* CaAl2Si2-type BaMg2As2 (P-3m1): r2SCAN+rVV10 volume 26.7 Å^3/atom
* Hg (P6/mmm): SevenNet-l3i5 (machine-learned potential) (remark: doubtful: it relaxed to a cell whose proportions differ from the given one's by over 8%) volume 30.2 Å^3/atom; vs measured: Hg (P21/c): volume = 45.13 Å³/atom (diffraction)
* Sc<sub>3</sub>ZnC (Pm-3m, No. 221): PBEsol volume 17.8 Å^3/atom
* alpha-Sn (Fd-3m), +0.5% biaxial strain in the (001) plane: r2SCAN volume 35.6 Å^3/atom; vs measured: unstrained Sn (Fd-3m): volume = 34.19 Å³/atom (diffraction)
* KLuS<sub>2</sub> (R-3m, No. 166): PBE volume 25.1 Å^3/atom; vs measured: volume = 24.61 Å³/atom (301 K, diffraction)
* half-Heusler ScAuSn, at 1 GPa: PET-OMat-S (machine-learned potential) volume 22.7 Å^3/atom; vs measured: ScAuSn (F-43m) at ambient pressure: volume = 22.04 Å³/atom (diffraction)
* Hf2TiZrN4 (I-4m2): RPBE volume 11.6 Å^3/atom
* Mo (Im-3m), at 5 GPa: spline MEAM (force field) volume 15.6 Å^3/atom; vs measured: Mo (Im-3m) at ambient pressure: volume = 15.59 Å³/atom (diffraction)
* LaI<sub>2</sub> (Fm-3m, No. 225): LDA volume 36.7 Å^3/atom; vs measured: LaI2 (I4/mmm): volume = 35.81 Å³/atom (diffraction)
* AuCu3-type YPt<sub>3</sub>: PET-OMAD-S (machine-learned potential) volume 16.7 Å^3/atom; vs measured: volume = 16.93 Å³/atom (diffraction)
* antiperovskite Ca<sub>3</sub>NSb, -2% biaxial strain in the (111) plane: PET-OMAD-S (machine-learned potential) volume 21.4 Å^3/atom; vs measured: unstrained Ca3NSb (Pm-3m): volume = 22.87 Å³/atom (diffraction)
* LiF (Fm-3m): PET-MAD-S 1.6 (machine-learned potential) volume 8.0 Å^3/atom; vs measured: volume = 8.17 Å³/atom (diffraction)
* δ-TiH<sub>2</sub> (Fm-3m, No. 225), at 6 GPa: PBE volume 6.9 Å^3/atom; vs measured: TiH2 (Fm-3m) at ambient pressure: volume = 7.25 Å³/atom (diffraction)
* vacancy-ordered double perovskite Rb<sub>2</sub>SnCl<sub>6</sub>, at 1.5 GPa: PBEsol volume 26.1 Å^3/atom; vs measured: Rb2SnCl6 (Fm-3m) at ambient pressure: volume = 28.94 Å³/atom (diffraction)
* antifluorite Na<sub>2</sub>Se (Fm-3m, No. 225), +2% biaxial strain in the (001) plane: SevenNet-0 (machine-learned potential) volume 28.0 Å^3/atom; vs measured: unstrained Na2Se (Fm-3m): volume = 26.31 Å³/atom (diffraction)
* YGaN<sub>2</sub> (P3m1, No. 156), -1.5% biaxial strain in the (11-20) plane: PBEsol volume 14.4 Å^3/atom